Simulation summary

Calculations on FrLaS2 (space group R-3m, #166) with r²SCAN+rVV10 yield an average electron effective mass of 0.56 m_e.
Calculations on Ti5MoIr4 (space group P4/mmm, #123) with DFT-r2SCAN yield a CIELAB lightness L* of 78, an a* (CIELAB colour) of 0.00, a yellowness (b*) of 2 and a chroma in the CIE L*a*b* colour space of 2.
Calculations on PbTm2Se4 (space group Pnma) with r²SCAN+rVV10 yield an enthalpy of formation of -1.74 eV/atom.
With r²SCAN+rVV10, we obtain for FrICl6 (space group R-3m, #166) a C11 of 24.5 GPa, a C12 of 9.5 GPa, a C13 of 5.5 GPa, a C33 of 33.6 GPa, a C44 of 2.9 GPa and a C14 of -0.9 GPa.
With DFT-r2SCAN, we obtain for Sr2ScPaO6 (space group P2_1/c, #14) a mean Bader basin volume V_Bader of Sr of 16.7 Å³, a mean Bader basin volume V_Bader of Sc of 8.4 Å³, a mean Bader basin volume V_Bader of Pa of 15.3 Å³ and a mean Bader basin volume V_Bader of O of 14.7 Å³.
Calculations on Y3CuAg (space group Cmcm, #63) with DFT-r2SCAN yield a C11 of 105 GPa, a C12 of 41.1 GPa, a C13 of 41.2 GPa, a C22 of 102 GPa, a C23 of 41.4 GPa and a C33 of 105 GPa.
Calculations on PbSe3 (space group P2_1/m, #11) with r²SCAN shifted to the HSE06 gap + SOC yield a computed E_onset − Eg of 0.13 eV, a photon energy hν at the 10 per micron onset of direct absorption of 0.92 eV, a direct absorption coefficient at 589 nm of 37 per μm and an ideal solar conversion efficiency of a 0.5 micron thick PV cell without phonon-assisted absorption of 10.4 %.
With r²SCAN+U, we obtain for sidorenkite (Na3Mn(CO3)(PO4)) a manganese electric field gradient (Vzz) of 2.85 ×10²¹ V/m², a η of the EFG at Mn of 0.15, a magnitude of the Mn quadrupole coupling constant of 22.7 MHz, a highest nuclear quadrupole resonance frequency of manganese of 6.78 MHz, a carbon electric field gradient (Vzz) of 3.09 ×10²¹ V/m² and a η of the EFG at C of 0.03.
With DFT-r2SCAN, we obtain for Cs3Nd2HoO6 (space group C2/m, #12) an electron effective mass along b of 0.43 m_e, an effective mass mn* for electrons 2° away from the a axis of 0.44 m_e and an effective electron mass at 2° to the ab-plane normal of 0.72 m_e.
Calculations on BaRu4Sn6 (space group I-42m, #121) with DFT-r2SCAN yield a λ_dip (reflectance) of 720 nm and a reflectance at the local minimum of the reflection spectrum of 43 %.
With r²SCAN+rVV10, we obtain for Sb2Te3 (space group C2/m, #12) a bulk modulus of 22 GPa. In the lab, Sb2Te3 (alpha, rhombohedral, R-3m) shows a bulk modulus of 36.1 GPa (powder, equation of state from earlier experiments).
With DFT-r2SCAN, we obtain for CuBO2 (space group I-42d, #122) an in-plane electron effective mass m*ab of 0.50 m_e and an electron m* (∥ c) of 0.63 m_e.
With r²SCAN+rVV10, we obtain for Al3Te4 (space group R-3m, #166) a bulk modulus of 36 GPa.
Calculations on C8H10BaN2O7 (space group C2/c, #15) with DFT-r2SCAN yield an Eg (r2SCAN, no SOC) of 4.27 eV.
Calculations on KVO2F2 (space group P2_1/m, #11) with DFT-r2SCAN yield a n(F 2p) per atom summed over filled states of 5.6 and a DOS-weighted average of E − E_VBM over occupied F 2p states of -2.76 eV.
With DFT-r2SCAN, we obtain for GdC2 (space group I4/mmm, #139) a shortest C–C distance of 1.29 Å and a shortest Gd–C bond length of 2.49 Å.
Calculations on K5H3S5O14 (space group C2/m, #12) with DFT-r2SCAN yield a K/G of 2.40, a longitudinal sound velocity vL of 3.81 km s⁻¹, a shear wave velocity of 1.97 km s⁻¹, an average sound velocity of 2.21 km s⁻¹, a Debye temperature of 262 K and a κL,min of 0.68 W m⁻¹ K⁻¹.
Calculations on Cs2CrVS4 (space group Fddd, #70) with r²SCAN+rVV10 yield an average electron effective mass of 5.00 m_e.
Calculations on C4H12F6N2Si (space group C2/c) with r²SCAN+rVV10 yield a mass density of 1.84 g/cm3.
With DFT-r2SCAN, we obtain for TiTaFe2 (space group P4/mmm, #123) a CIELAB lightness L* of 78, an a* (CIELAB colour) of 2, a yellowness (b*) of 1 and a chroma in the CIE L*a*b* colour space of 2.
With DFT-r2SCAN, we obtain for Zr2Nb4In3C3 (space group C2/c, #15) a Fermi-level DOS projected onto Zr 4d orbitals (per eV per Zr atom) of 0.41, a Fermi-level DOS projected onto Nb 4d orbitals (per eV per Nb atom) of 0.61, a Fermi-level DOS projected onto In 5s orbitals (per eV per In atom) of 0.010, a Fermi-level DOS projected onto In 5p orbitals (per eV per In atom) of 0.15 and a Fermi-level DOS projected onto C 2p orbitals (per eV per C atom) of 0.059.
Calculations on NbSe2IBr (space group P-1) with r²SCAN+rVV10 shifted to the HSE06 gap yield a computed E_onset − Eg of 0.25 eV, a photon energy hν at the 10 per micron onset of direct absorption of 3.01 eV, a direct absorption coefficient at 589 nm of 1.2 per μm and an ideal solar conversion efficiency of a 0.5 micron thick PV cell without phonon-assisted absorption of 19.1 %.
Calculations on CaBiO3 (space group C2/c, #15) with DFT-r2SCAN yield a n(Bi 6s) per atom summed over filled states of 1.4, a DOS-weighted average of E − E_VBM over occupied Bi 6s states of -8.73 eV, a n(Bi 6p) per atom summed over filled states of 1.2, a DOS-weighted average of E − E_VBM over occupied Bi 6p states of -4.25 eV, a n(O 2p) per atom summed over filled states of 5.1 and a DOS-weighted average of E − E_VBM over occupied O 2p states of -2.51 eV.
With DFT-r2SCAN, we obtain for LaPdPtIn2 (space group P4/nmm, #129) a σ_abs/V for a small spherical nanoparticle in water at λ = 400–700 nm of 25 μm²/μm³ and a σ_abs/V for a small spherical nanoparticle in water at λ = 700–1350 nm of 6.2 μm²/μm³.